## Sr4As2O (space group I4/mmm)
r2SCAN+rVV10 results
remark: without LO-TO splitting
highest zone-center phonon frequency: 367 cm⁻¹

## SrBi2SnS6 (space group R3)
r2SCAN+rVV10 results
remark: without LO-TO splitting
highest zone-center phonon frequency: 307 cm⁻¹

## MnGa2SeS3 (space group P1)
r2SCAN results
remark: without LO-TO splitting
highest zone-center phonon frequency: 350 cm⁻¹

## MnInCrS4 (space group Imma)
r2SCAN results
remark: without LO-TO splitting
highest zone-center phonon frequency: 358 cm⁻¹

## bastnäsite-(Ce) (Ce(CO3)F)
r2SCAN+U results
remark: without LO-TO splitting
highest zone-center phonon frequency: 1569 cm⁻¹

## 9R-BaRuO3 (space group R-3m)
r2SCAN results
remark: has imaginary modes; without LO-TO splitting
highest zone-center phonon frequency: 640 cm⁻¹
experimental value: highest zone-centre phonon = 625 cm⁻¹ (9-layer polytype, single crystal, 300 K, Raman scattering)

## ordered Mg0.75Zn0.25O (space group P4/mmm)
r2SCAN results
remark: without LO-TO splitting
highest zone-center phonon frequency: 623 cm⁻¹

## Ca4PrO(BO3)3 (space group Cm)
r2SCAN results
remark: has imaginary modes; without LO-TO splitting
highest zone-center phonon frequency: 1344 cm⁻¹

## PdNb2O6 (space group C2/c)
r2SCAN results
remark: without LO-TO splitting
highest zone-center phonon frequency: 894 cm⁻¹

## Cs2HgI4 (space group P2_1/m)
r2SCAN+rVV10 results
remark: without LO-TO splitting
highest zone-center phonon frequency: 135 cm⁻¹

## LiCuO2 (space group C2/m)
r2SCAN results
remark: without LO-TO splitting
highest zone-center phonon frequency: 666 cm⁻¹

## BaMgSiS4 (space group P2_1/m)
r2SCAN results
remark: without LO-TO splitting
highest zone-center phonon frequency: 575 cm⁻¹